MnBaF$_4$ [Cmc2$_1$] by r²SCAN+U → highest magnetic moment on any atom 4.20 μB, saturation magnetisation μ_0M_s 0.00 T, min(E$_{non}$-FM) − E$_{FM}$ -15 meV per magnetic atom [measured: ordered moment 4.8 μB (for Mn, neutron diffraction)]
Sr2NbMoO6 [P-1] by hybrid DFT (HSE06) → highest magnetic moment on any atom 1.51 μB, saturation magnetisation μ_0M_s 0.00 T, min(E$_{non}$-FM) − E$_{FM}$ -96 meV per magnetic atom
TiAlCdGdO$_6$ [Pc] by r²SCAN+U (remark: the magnetic order is undecided) → highest magnetic moment on any atom 6.86 μB, saturation magnetisation μ_0M_s 0.76 T, min(E$_{non}$-FM) − E$_{FM}$ 0.0 meV per magnetic atom
Np$_2$Se$_3$S [Pmma] by r²SCAN+rVV10 → highest magnetic moment on any atom 3.53 μB, absolute DOS spin polarization at E$_F$ 89 %
VRh$_2$Si [I4/mmm] by DFT-PBE → highest magnetic moment on any atom 0.89 μB, saturation magnetisation μ_0M_s 0.24 T, absolute DOS spin polarization at E$_F$ 75 %, min(E$_{non}$-FM) − E$_{FM}$ 9.8 meV per magnetic atom
wolframite-type MoNiO$_4$ by r²SCAN+U → highest magnetic moment on any atom 1.69 μB, saturation magnetisation μ_0M_s 0.00 T [measured: MoNiO4 (C2/m): ordered moment 1.45 μB (for Ni, 1.5 K, neutron powder diffraction)]
MnCu$_3$K$_3$F$_{12}$ [P-1] by DFT (r2SCAN) → highest magnetic moment on any atom 3.28 μB, saturation magnetisation μ_0M_s 0.00 T, min(E$_{non}$-FM) − E$_{FM}$ -4 meV per magnetic atom
Ag$_2$Rb$_2$F$_9$ [Cm] by DFT (r2SCAN) (remark: the magnetic order is undecided) → highest magnetic moment on any atom 0.48 μB, saturation magnetisation μ_0M_s 0.05 T, min(E$_{non}$-FM) − E$_{FM}$ 0.0 meV per magnetic atom
Y2Ni17 [R-3m] by DFT (r2SCAN) → highest magnetic moment on any atom 0.64 μB, saturation magnetisation μ_0M_s 0.45 T, absolute DOS spin polarization at E$_F$ 71 % [measured: Y2Ni17 (P63/mmc): saturation moment per atom 0.26 μB]
MnAs8Te [P21/m] by DFT (r2SCAN) → highest magnetic moment on any atom 4.09 μB, saturation magnetisation μ_0M_s 0.00 T, min(E$_{non}$-FM) − E$_{FM}$ -382 meV per magnetic atom
MoBaO$_3$ [Fm-3m] by r²SCAN+U → highest magnetic moment on any atom 1.63 μB, saturation magnetisation μ_0M_s 0.17 T, min(E$_{non}$-FM) − E$_{FM}$ 16 meV per magnetic atom
NiMnS2 [Cm] by hybrid DFT (HSE06) → highest magnetic moment on any atom 4.22 μB, saturation magnetisation μ_0M_s 0.00 T
YbIr2 [Fd-3m] by DFT-PBE → highest magnetic moment on any atom 0.18 μB, saturation magnetisation μ_0M_s 0.05 T, absolute DOS spin polarization at E$_F$ 36 %, min(E$_{non}$-FM) − E$_{FM}$ 0.0 meV per magnetic atom
NiCs$_2$F$_4$ [P4/mmm] by r²SCAN+U → highest magnetic moment on any atom 1.74 μB, saturation magnetisation μ_0M_s 0.00 T, min(E$_{non}$-FM) − E$_{FM}$ -42 meV per magnetic atom
TcCr$_2$O$_6$ [P4$_2$/mnm] by r²SCAN+rVV10 → highest magnetic moment on any atom 2.17 μB, saturation magnetisation μ_0M_s 0.91 T, absolute DOS spin polarization at E$_F$ 100 %, min(E$_{non}$-FM) − E$_{FM}$ 17 meV per magnetic atom
Eu$_2$C$_6$HS [R3m] by DFT (r2SCAN) → highest magnetic moment on any atom 6.73 μB, saturation magnetisation μ_0M_s 1.21 T, absolute DOS spin polarization at E$_F$ 37 %, min(E$_{non}$-FM) − E$_{FM}$ 8 meV per magnetic atom